First-principles data

## LiBaCl3 (Pm-3m)
SevenNet-0+D3(BJ) (machine-learned potential) results
volume per atom: 23.0 Å³/atom

## BPO4 (P1), -1% biaxial strain in the (001) plane
PBEsol results
volume per atom: 9.9 Å³/atom
measured: unstrained BPO4 (P3121): volume 9.48 Å³/atom (diffraction)

## trigonal Tl-In-Bi compound Tl2InBi3 (P-3m1)
PBEsol results
volume per atom: 29.4 Å³/atom

## rhombohedral ordered Ge2.5Si0.5N4 (R-3m), -2% (10-10) biaxial strain
MACE-MPA-0 (machine-learned potential) results
volume per atom: 9.6 Å³/atom

## trigonal TiTaTe4 (titanium tantalum telluride) (P-3m1), ε_[11-20] = -1.5%, uniaxial
PBE+D3(BJ) results
volume per atom: 24.9 Å³/atom

## monoclinic Co2GePd2Si3 (Pm)
SevenNet-l3i5 (machine-learned potential) results
volume per atom: 13.8 Å³/atom

## Ni3MgO4 (Pm-3n)
PET-OMat-S (machine-learned potential) results
volume per atom: 9.8 Å³/atom

## orthorhombic Li-Pb-Al-Bi compound LiPbAlBi2 (Pmmm), +3.6% (001) biaxial strain
LDA results
volume per atom: 30.8 Å³/atom